In the lab, InN (P63mc) shows a volume of 15.39 Å³/atom (diffraction). InN (P-6m2) was studied in DFT-LDA, where its volume per atom equals 12.6 Å3/atom. Within r2SCAN+SOC, tetragonal ordered In0.8Ga0.2P (I-4) is found to have an effective mass of electrons of 0.09 m0. Within HSE, monoclinic Mo2WMn6Si3 (C2/m) is found to have a mean density of states in a window of roughly ±0.4 eV centred on EF of 0.150 states/eV per atom. Within GGA-PBEsol, monoclinic CoGeF4 (C2/c) (at 3 GPa) (remark: doubtful) is found to have an effective mass of electrons of 6.83 m0.